| compound | symmetry | case | theory | remark | result | expt. |
|---|---|---|---|---|---|---|
| MgAl2Te4 | Ama2 | lattice fixed to that of MgGa2Te4 | DFT (PBEsol) | - | bulk modulus 30 GPa | - |
| Nb3CrAl2Si2 | P3m1 | - | PET-OMat-S (machine-learned potential) | - | shear modulus (Hill average) 58.04 GPa; Young's modulus (Hill average) 152.0 GPa; elastic constant C11 168.1 GPa; elastic constant C12 98.79 GPa; elastic constant C13 119.9 GPa; elastic constant C33 198.3 GPa | - |
| Mn2TaNbO8 | P2 | - | SevenNet-0 (machine-learned potential) | without LO-TO splitting | highest zone-center phonon frequency 743 cm-1 | - |
| Ti4MnPd3 | P4/mmm | - | AM05 | - | calculated band gap 0.00 eV | - |
| MgPdAu6 | I4/mmm | biaxial ε∥ = -2.4%, (001) plane | DFT (r2SCAN) | doubtful: two programs disagree under PBEsol | refractive index at 589 nm 1.623; refractive index at 193 nm 1.429 | - |
| SrRuAl2 | Cmcm | lattice fixed to that of SrNiAl2 | DFT (PBEsol) | - | density of states within about 0.2 eV of the Fermi level 0.597 states/eV per atom | - |
| ZrTiCo2 | Fm-3m | biaxial ε∥ = -0.8%, (111) plane | DFT (PBEsol) | - | volume 14.0 Å³/atom | - |
| TiV2W | Immm | biaxial ε∥ = -3%, (100) plane | DFT (r2SCAN) | - | lattice constant a 3.194 Å; lattice constant b 4.294 Å; lattice constant c 8.373 Å; density 9.648 g/cm³; mean distance to the nearest neighbour 2.591 Å; shortest distance from Ti to its first shell of neighbours 2.676 Å | - |
| Cs2PdF3Br | Amm2 | -2.25% biaxial strain in the (001) plane | DFT (r2SCAN) | - | calculated smallest direct gap 1.900 eV | - |
| VCoSi | F-43m | - | DFT (r2SCAN) | - | formation energy -0.55 eV/atom | - |
| UAsTe | P4/nmm | +4.5% biaxial strain in the (001) plane | MS0 | - | volume 26.1 Å³/atom | unstrained UAsTe (P4/nmm): volume = 25.36 Å³/atom (diffraction) |
| Ta11Mo | Immm | - | r2SCAN+SOC | - | density of states within about 0.4 eV of the Fermi level 1.193 states/eV per atom | - |
| lithium metaaluminate | P63/mmc | under an applied pressure of 4 GPa | GLLB-SC | - | mean electron effective mass 0.57 m_e | - |
| CrRu2MgZn | Pmmn | biaxial ε∥ = +2.25%, (100) plane | optB86b-vdW | - | density of states within about 0.4 eV of the Fermi level 0.851 states/eV per atom | - |
| Na2AgAsS4 | I-4 | - | DFT (LDA) | - | mean electron effective mass 4.31 m_e | - |
| Zr2NiS4 | Cm | - | PBEsol+DMFT | - | largest lasting moment of a d shell in the paramagnet 0.022 μB; largest instantaneous moment of a d shell 1.007 μB | - |
| Al2Ga2NAs3 | P3m1 | - | SevenNet-0 (machine-learned potential) | - | formation energy -0.30 eV/atom | - |
| Hf2NbNi4Ge4 | Immm | - | DFT (r2SCAN) | - | density 10.20 g/cm³; mean distance to the nearest neighbour 2.455 Å; lattice constant a 3.888 Å; lattice constant b 6.386 Å; lattice constant c 12.79 Å; mean distance from the Nb site to its 6 nearest neighbours 2.711 Å | - |
| Ca2HfS4 | Pbam | lattice fixed to that of Sr2HfS4 | GLLB-SC | - | hole mass (harmonic mean over directions) 0.879 m_e | - |
| Cr4NiGaC2 | P-6m2 | - | DFT (PBEsol) | - | volume 10.4 Å³/atom | - |
| SrMnSn | P4/nmm | under an applied pressure of 0.5 GPa | GAM | - | net magnetic moment 0.00 μB/atom | - |
| GaAlPAs | P3m1 | +3% biaxial strain in the (0001) plane | QSGW | - | calculated smallest direct gap 1.962 eV | - |
| Sn7SSe5Te | R3m | - | WC | doubtful: the cells may differ in a second way, such as a distortion that only some of them made, so their differences needn't come from the stated change | calculated band gap 0.22 eV | - |
| Cr3Fe | P63/mmc | - | hybrid DFT (HSE06) | doubtful: it relaxed to a cell whose proportions differ from the given one's by over 8% | volume 11.0 Å³/atom | - |
| C8H12O4 | P-1 | - | rVV10 | - | volume 7.9 Å³/atom | volume = 8.54 Å³/atom (298 K, diffraction) |
| UCoGa5 | P4/mmm | +0.5% biaxial strain in the (001) plane | DFT (PBEsol) | - | volume 16.6 Å³/atom | unstrained UCoGa5 (P4/mmm): volume = 17.21 Å³/atom (diffraction) |
| K2NiF4-type calcium orthosilicate | I4/mmm | under an applied pressure of 4 GPa | DFT (r2SCAN) | - | volume 10.4 Å³/atom | Ca2SiO4 (P21/c) at ambient pressure: volume = 12.32 Å³/atom (diffraction) |
| Ca3HfMn2O9 | P-3m1 | - | PBEsol+SOC | - | largest spin moment on one atom 2.546 μB; largest orbital moment on one atom, in size 0.025 μB | - |
| AgZnIn2 | R-3m | biaxial ε∥ = -2.4%, (0001) plane | hybrid DFT (HSE06) | doubtful: the k-mesh, or the interpolation on it, may be too coarse | density of states within about 0.2 eV of the Fermi level 0.235 states/eV per atom; mean Fermi velocity 10.49 10⁵ m/s | - |
| TiMnIrRu | P42/mmc | - | HSE03 | - | net magnetic moment 1.03 μB/atom | - |
| CoPd2PtTe6 | R-3 | at 0.5 GPa | HSE12s | doubtful | density of states within about 0.2 eV of the Fermi level 0.336 states/eV per atom | - |
| C8H32B6CrO2 | P21/c | under an applied pressure of 6 GPa | r2SCAN+rVV10 | not the ground state | lattice constant a 8.395 Å; lattice constant b 7.766 Å; lattice constant c 11.66 Å; mean distance to the nearest neighbour 1.172 Å; longest distance from Cr to its first shell of neighbours 1.942 Å; change in volume -19.08 % | C8H32B6CrO2 (P21/c): a = 9.224, b = 8.725 Å (single crystal, 193 K, single-crystal X-ray diffraction, on the paper's own axes) |